Q: What does PBE+D3+SOC give for S (sulphur) [P3₁21] (remark: doubtful: it relaxed to a cell whose proportions differ from the given one's by over 8%; without LO-TO splitting)?
A: The top zone-centre optical mode is 462 cm⁻¹.
Experiment gives S (Fddd) a highest zone-centre phonon of 476.8 cm⁻¹ (vibrational spectroscopy below 20 K).

Q: What does PET-OMat-S (machine-learned potential) give for YAl2N3 [P-3m1]?
A: The enthalpy of formation is -1.21 eV/atom.

Q: What does r2SCAN meta-GGA give for In₃ScAl₂N₆ [P31m]?
A: The Debye temperature from elastic constants is 500.9 K.

Q: What does DFT (PBE) give for rutile hafnia ((001) biaxial strain, ε = -3%)?
A: The E_strained − E_unstrained is 27.22 meV atom⁻¹ and the mean in-plane normal stress in the tension-positive convention is -11.45 GPa.

Task: estimate the DFT (PBEsol) result for La2ScAlO6 [R-3] (+1.6% biaxial strain in the (0001) plane).
Answer: cell volume per atom 12.2 Å³/atom

Q: What does DFT-LDA give for In₂B₂N₃P [Pmm2] (2 GPa)?
A: The electron effective mass m* is 0.25 m_0.

Task: estimate the DFT (PBE) result for Li2MnFeO4 [P2] (-1.5% biaxial strain in the (001) plane).
Answer: cell volume per atom 9.0 Å³/atom

Task: estimate the DFT (PBE) result for Sc2In2AlN5 [R3m] (remark: doubtful).
Answer: hole effective mass m_h* harmonically averaged over directions 0.562 m_0